Calculated properties

crystal; symmetry; method; atomic volume [A^3/atom]; measured
rocksalt SrO; No. 225; WC; 16.8; volume = 17.18 Å³/atom (diffraction)
Fe3Co; No. 123; MEAM (force field); 11.7; -
SnHfTe4; No. 10; DFT-LDA; 30.0; -
ZrHfN2; No. 123; DFT (PBEsol); 11.6; -
α-SnO; P4/nmm; DFT-LDA; 16.7; volume = 18.13 Å³/atom (296 K, diffraction)
quartz (SiO2); No. 154; Vashishta (force field); 12.6; volume = 12.56 Å³/atom (diffraction)
RuCo; No. 63; MACE-MPA-0 (machine-learned potential); 12.4; -
HfSnSiGeO8; Cmm2; DFT (PBE); 10.8; -
In4AsPSb2; No. 6; DFT (PBEsol); 31.2; -
W2Ti; No. 12; PET-OMat-S (machine-learned potential); 16.1; -
GaAlCu2S4; No. 82; MACE-MPA-0 (machine-learned potential); 19.0; -
Ba2SnTiO6; Fm-3m; DFT (PBE); 13.7; -